Calculated properties

compound  space group  system  functional  remark  highest-frequency Γ mode without LO–TO splitting [cm⁻¹]  experimental value
CsCl-type MnPd  -  (110)-plane biaxial strain: -2%  r²SCAN  not the ground state; without LO-TO splitting  232  -
Zn₂HfO₄  Imma  -  GGA-PBEsol  without LO-TO splitting  671  -
Ga₄N₃P  Pm  -  r²SCAN  without LO-TO splitting  634  -
EuAgSF  P4/nmm  -  SevenNet-0 (machine-learned potential)  without LO-TO splitting  284  -
ScSb₂Se₂S₂Br  C2/m  -  r²SCAN+D3(BJ)  without LO-TO splitting  296  -
Ga2Al2BP5  R3m  -  GGA-PBEsol  without LO-TO splitting  717  -
half-Heusler ZrPtPb  -  -  LDA  without LO-TO splitting  181  -
CdSn4S2Se3  R3m  -  r²SCAN  without LO-TO splitting  315  -
hcp Au  P6₃/mmc  -  PET-OMAD-S (machine-learned potential)  without LO-TO splitting  143  -
Y2Fe4Si3Ge  Amm2  +2.4% biaxial strain in the (001) plane, other dimensions held  PET-OMat-S (machine-learned potential)  without LO-TO splitting  390  -
MgCd4O5  I4/m  -2% biaxial strain in the (100) plane  SevenNet-0 (machine-learned potential)  without LO-TO splitting  425  -
WAlO₄  Cmmm  (010) in-plane biaxial strain of +3.6%, no out-of-plane cell relaxation  GGA-PBEsol  without LO-TO splitting  774  -
BeHg₂Te₃  P3m1  -  PET-MAD-S 1.6 (machine-learned potential)  without LO-TO splitting  459  -
AlIn3P2AsSb  P1  -  r²SCAN  without LO-TO splitting  404  -
Mg₂Ti₃Ag  P4/mmm  -  GGA-PBEsol  doubtful: it relaxed to a cell whose proportions differ from the given one's by over 8%; without LO-TO splitting  295  -
Al₂NP  Pmn2₁  pressure: 6 GPa  GGA-PBEsol  without LO-TO splitting  652  -
HfZr₃Se₆Te₂  P3m1  (0001) in-plane biaxial strain of +1.5%, no out-of-plane cell relaxation  r²SCAN+D3(BJ)  without LO-TO splitting  250  -
AuAgCu  I4mm  -  PET-OMAD-S (machine-learned potential)  without LO-TO splitting  200  -
Cu₂Ga₂Se₃S  C2  pressure: 1 GPa  PET-OMat-S+D3(BJ) (machine-learned potential)  without LO-TO splitting  333  -
PtSe₂  R3̄m  pressure: 1 GPa  r²SCAN+D3(BJ)  without LO-TO splitting  232  -
2H β-GaSe  -  (101̄0) in-plane biaxial strain of +2%, no out-of-plane cell relaxation  rVV10  without LO-TO splitting  282  unstrained GaSe (hexagonal layered (beta), P63/mmc): highest zone-centre phonon 306.4 cm⁻¹ (single crystal, Raman scattering)
Al3PSb2  Imm2  -  r²SCAN  without LO-TO splitting  413  -
Pd₄Cu₃  R3  -  SevenNet-0 (machine-learned potential)  without LO-TO splitting  192  -
MgZrTiO₅  Cmc2₁  pressure: 2 GPa  r²SCAN  without LO-TO splitting  765  -